| compound | space group | system | functional | remark | result | experiment |
|---|---|---|---|---|---|---|
| FrPo₂Y | P6₃/mmc | - | r2SCAN meta-GGA | - | calculated widest gap near the Fermi level 1.501 eV; calculated gap between filled and empty levels 1.501 eV | - |
| BeSb₂ | C2/c | - | r²SCAN+D3(BJ)-ATM | - | calculated widest gap near the Fermi level 0.321 eV; calculated gap between filled and empty levels 0.321 eV | - |
| tetragonal tungsten trioxide | P4/ncc | - | HSE06 hybrid DFT | - | calculated widest gap near the Fermi level 1.676 eV; calculated gap between filled and empty levels 1.676 eV | WO3 (P21/c): band gap = 2.8 eV (approximate) |
| LiZrPdAl | F-43m | - | r²SCAN+SOC | - | calculated widest gap near the Fermi level 0.891 eV; calculated gap between filled and empty levels 0.891 eV | - |
| S₆SnTiZr | P3m1 | Ga(Ti), sublattice concentration 1/4 | r²SCAN+D3(BJ) | doubtful: the moment doesn't fit the electron count, so bands are partly filled on this k-mesh | calculated widest gap near the Fermi level 0.208 eV; calculated gap between filled and empty levels 0.000 eV | - |
| magnesium cyanamide (MgCN₂) | I4̄2d | B(C), sublattice concentration 1/8 | HSE12s | - | calculated widest gap near the Fermi level 3.403 eV; calculated gap between filled and empty levels 1.819 eV; net spin moment of the cell 1 μB; largest spin moment on one atom 0.386 μB | - |
| SrLaAuSTe2 | Cmcm | - | r2SCAN meta-GGA | - | calculated widest gap near the Fermi level 1.090 eV; calculated gap between filled and empty levels 1.090 eV | - |
| rhombohedral lanthanum gallate | - | - | SG4 | - | calculated widest gap near the Fermi level 3.713 eV; calculated gap between filled and empty levels 3.713 eV | LaGaO3 (Pnma): band gap = 4.4 eV |
| MgSSe₅Zn₅ | Pm | P(Se) (site 5 of 5), sublattice concentration 1/10 | HSE06 hybrid DFT | doubtful: a missing or small moment may come from starting with too little spin, or none | calculated widest gap near the Fermi level 2.354 eV; net spin moment of the cell 0.000 μB; largest spin moment on one atom 0.000 μB | - |
| Pt₃S₂Se₆V | - | 2D sheet | r2SCAN meta-GGA | - | calculated widest gap near the Fermi level 0.407 eV; calculated gap between filled and empty levels 0.407 eV | - |
| ClH₂HgN | Pmma | V(N)×, cell size N_atoms = 40 | HSE06+D3(BJ) | - | calculated widest gap near the Fermi level 1.558 eV; calculated gap between filled and empty levels 0.894 eV; net spin moment of the cell 1 μB; largest spin moment on one atom 0.162 μB | - |
| Engel's salt (KMgH₉C₂O₁₀) | - | - | GAM | - | calculated widest gap near the Fermi level 4.822 eV; calculated gap between filled and empty levels 4.822 eV | - |
| tetragonal lanthanum niobate | - | - | DD-r²SCANH | - | calculated widest gap near the Fermi level 6.715 eV; calculated gap between filled and empty levels 6.715 eV | LaNbO4 (monoclinic fergusonite, C2/c): band gap = 4.35 eV (powder, UV-vis diffuse reflectance) |
| Al5As4Sb | Imm2 | neutral Sb-on-Al antisite (next to 4 As), 30-atom cell | HSE06 hybrid DFT | - | calculated widest gap near the Fermi level 0.525 eV; calculated gap between filled and empty levels 0.474 eV | - |
| GeLa₂MoO₈ | I4̄ | V(Mo)×, cell size N_atoms = 48 | HSE06 hybrid DFT | - | calculated widest gap near the Fermi level 1.909 eV; calculated gap between filled and empty levels 0.557 eV; net spin moment of the cell 6 μB; largest spin moment on one atom 0.990 μB | - |
| quartz (silica) | P3₂21 | Se(Si), sublattice concentration 1/9 | HSE06 hybrid DFT | - | calculated widest gap near the Fermi level 5.549 eV; calculated gap between filled and empty levels 5.549 eV | undoped SiO2 (quartz, P3121): band gap = 9.0 eV (approximate) |
| Sb2Se2Te | R3m | Fe substituting for Sb (next to 3 Se and 3 Te), 1 in 14 | DD-PBE0 | - | calculated widest gap near the Fermi level 0.382 eV; calculated gap between filled and empty levels 0.382 eV; net spin moment of the cell 5 μB; largest spin moment on one atom 3.418 μB | - |
| Li2CrO4 | R-3 | F substituting for O (site 3 of 4), 1 in 24 | RS-DDH | - | calculated widest gap near the Fermi level 4.611 eV; calculated gap between filled and empty levels 4.611 eV; net spin moment of the cell 1 μB; largest spin moment on one atom 0.821 μB | - |
| Cs₂F₆FeRb | Fm3̄m | - | DFT (PBEsol) | - | calculated widest gap near the Fermi level 1.610 eV; calculated gap between filled and empty levels 1.500 eV | - |
| wurtzite zinc telluride | P6₃mc | Be(Zn), sublattice concentration 1/18 | M08-SO | - | calculated widest gap near the Fermi level 4.151 eV; calculated gap between filled and empty levels 4.151 eV | ZnTe (P63mc): band gap = 2.3 eV (nanostructure, micro-photoluminescence of single nanowires at room temperature) |
| ordered CdS₀.₅Te₀.₅ | Pm | In(Cd) (site 4 of 6), sublattice concentration 1/12 | HSE06 hybrid DFT | - | calculated widest gap near the Fermi level 0.803 eV; calculated gap between filled and empty levels 0.000 eV | - |
| Cs₃FO₄S | P4̄3m | - | DSH | - | calculated widest gap near the Fermi level 9.178 eV; calculated gap between filled and empty levels 9.178 eV | - |
| strontium scandate (SrSc₂O₄) | Cmcm | - | BLYP | - | calculated widest gap near the Fermi level 2.848 eV; calculated gap between filled and empty levels 2.848 eV | - |
| ordered In₀.₁₂₅Ga₀.₂₅Al₀.₆₂₅P | Pm | V(P)× (site 6 of 8), cell size N_atoms = 32 | DFT (PBEsol) | doubtful: the moment doesn't fit the electron count, so bands are partly filled on this k-mesh | calculated widest gap near the Fermi level 0.342 eV; calculated gap between filled and empty levels 0.000 eV | - |